Computed values

[LDA] Ni4As3Bi [Imm2], (100) surface, 9.2 Å film: density of states N(E) averaged over approximately EF ± 0.2 eV = 0.466 states/eV per atom
[PBEsol] wurtzite GaAs: polycrystalline shear modulus in the Voigt-Reuss-Hill approximation = 41.02 GPa, Hill-averaged Young's modulus = 103.2 GPa, elastic stiffness coefficient c11 = 131.3 GPa, elastic stiffness coefficient c12 = 47.23 GPa, elastic stiffness coefficient c13 = 32.06 GPa, elastic stiffness coefficient c33 = 152.5 GPa [lab value: GaAs (F-43m): shear modulus 46.6 GPa; GaAs (zincblende, F-43m): Young's modulus 120 GPa]
[LDA] Sc2In2AlN5 [Imm2]: calculated Eg^dir = 1.363 eV
[LDA] nevskite (BiSe), neutral antisite selenium on the bismuth sublattice (Se_Bi) (site 3 of 3), 36-atom cell, Bi-rich (remark: doubtful: it includes the strain energy of another functional's geometry): formation enthalpy = 2.36 eV
[PBE] rutile TiO2 [P42/mnm], (001) surface, 8.9 Å film: valence band maximum below the vacuum level = 6.39 eV [lab value: ionisation energy 7.36 eV (single crystal, (001) face, photoelectron spectroscopy)]
[r2SCAN] ordered Hf0.25Ti0.75Si [Pm], aluminum substitutional on silicon (Al_Si) (site 1 of 4), 6.25% Al: a-axis lattice constant = 5.077 Å, lattice parameter b = 3.675 Å, lattice parameter c = 6.626 Å, mean distance between the dopant and its 9 nearest neighbours = 2.650 Å, per-atom volume change ΔV/V0 = 0.770 %
[LAK] LiC [Immm], (100) surface, 5.4 Å film: E_vac − E_CBM = 2.39 eV
[PBEsol] WMo2, (010)-cut slab, about 9 Å thick ({110} on the underlying cubic axes), with Ta for the outermost Mo: workfunction = 4.85 eV
[PET-OMAD-S (machine-learned potential)] ordered Sn0.5Ge2Si0.5N4 [Pm]: polycrystalline shear modulus in the Voigt-Reuss-Hill approximation = 66.20 GPa, Hill-averaged Young's modulus = 171.8 GPa, Poisson's ratio from the Hill-averaged bulk and shear moduli = 0.297, HV (empirical estimate) = 9.997 GPa
[PBE] K3Mn2Cl7 [I4/mmm]: maximum atom-resolved spin moment = 4.339 μ_B
[PBE] AgCuSn [I4/mmm], (001) surface, 19.2 Å film: surface energy σ = 0.43 J m⁻²
[HSE06] ordered In0.25Ga0.75S [P3m1], chlorine substitutional on sulfur (Cl_S) (site 3 of 4), 1 in 16: calculated energy of the lowest unoccupied state relative to the highest occupied state = 0.000 eV
[PW91] ordered Si0.5Sn0.5 [Pmma], antimony substitutional on tin (Sb_Sn), 1 in 16 (remark: doubtful: it includes the strain energy of another functional's geometry): substitution energy E_sub = 0.40 eV
[LDA] Ca3AsCl3 [Pm-3m], neutral chlorine vacancy (V_Cl), 28-atom cell (remark: doubtful: the run may have ended in a false, metastable or unconverged electronic or spin state): total magnetization of the cell = 0.000 μ_B, maximum atom-resolved spin moment = 0.000 μ_B
[PBEsol] Cs3Bi2Br9 [P-3m1]: average volume per atom = 38.0 Å^3/atom [lab value: volume 38.79 Å³/atom (diffraction)]
[PBEsol] Ta2NbSi6 [C222], (001) surface, 13.1 Å film: workfunction = 4.23 eV
[PET-OMat-S+D3(BJ) (machine-learned potential)] matlockite-type BiOI, cadmium substitutional on bismuth (Cd_Bi), 1 in 8: substitution energy E_sub = 0.91 eV
[vdW-DF] ordered SnS1.75Se0.25 [R3m], neutral tin vacancy (V_Sn) (next to 6 S), 24-atom cell: calculated widest gap in the density of states around EF = 0.297 eV, calculated energy of the lowest unoccupied state relative to the highest occupied state = 0.297 eV
[PBE] WN [P63mc], (10-10) surface, 5.1 Å film: surface energy σ = 1.03 J m⁻²
[PBE] ordered Zr0.5Ti0.5O2 [P2_12_12], (001) surface, 11.4 Å film: surface energy σ = 2.15 J m⁻²
[PBE+D3(BJ)] ordered Zr0.5Ti0.5SSe [P3m1], neutral sulfur vacancy (V_S) (next to 3 Ti), under -3% of biaxial strain in the (0001) plane, 24-atom cell: average outward breathing displacement of the defect's nearest neighbours = 0.186 Å, maximum host-atom displacement Δr_max = 0.187 Å
[PBEsol] Nb2CN [R-3m], (10-10) surface, 3.6 Å film: surface energy σ = 2.65 J m⁻²
[PW91] B19 TiPt [Pmma], (001) surface, 4.8 Å film (remark: doubtful: it includes the strain energy of another functional's geometry): surface energy σ = 1.66 J m⁻²
[PBE] AsSbSTe2, neutral antimony vacancy (V_Sb) in a sheet, under +1.6% of biaxial strain in its plane, 35-atom cell (remark: doubtful): workfunction = 5.78 eV